DFT results

[HISS] CaPdCu4 intermetallic (F-43m): volume per atom = 15.0 A^3/atom
[PBEsol] strontium osmium oxide SrOs2O6 (P-31m): volume per atom = 13.9 A^3/atom
[r2SCAN] ordered In0.25Ga0.25Al0.5Sb (Cm): volume per atom = 30.6 A^3/atom
[r2SCAN] ordered Zn0.25Cd0.25Hg0.5Te (P-42m): volume per atom = 33.6 A^3/atom
[PBEsol] NbAuIn2 intermetallic (P4/mmm): volume per atom = 18.9 A^3/atom
[PBEsol] CsSbSe2 (R3m): volume per atom = 31.6 A^3/atom [lab value: CsSbSe2 (P21/c): volume = 35.65 Å³/atom (diffraction)]
[rSCAN] LaAl3 (Pm-3m): volume per atom = 22.0 A^3/atom
[PET-OMAD-S (machine-learned potential)] Mg6GeO8 (Fm-3m), (001)-plane biaxial strain: -1.5%: volume per atom = 9.7 A^3/atom
[HSE06] TiSSe (Pnma): volume per atom = 23.3 A^3/atom
[r2SCAN] Cs2Na2Cd2Te3Se (C2): volume per atom = 35.5 A^3/atom
[PBEsol] Cd2AlNO2 (Cmc21): volume per atom = 13.7 A^3/atom
[r²SCAN+rVV10] rubidium indium iodide RbIn4I5 (I4/m), (001)-plane biaxial strain: +0.75%: volume per atom = 43.0 A^3/atom
[SevenNet-l3i5 (machine-learned potential)] Lu4N2O3 (C2/m): volume per atom = 14.6 A^3/atom
[PBEsol] rubidium indium bromide RbInBr6 (P1): volume per atom = 39.1 A^3/atom
[SevenNet-0 (machine-learned potential)] cubic MgO2, (001)-plane biaxial strain: -4.5%: volume per atom = 9.3 A^3/atom
[HSE06] TiTaWGa (F-43m): volume per atom = 16.2 A^3/atom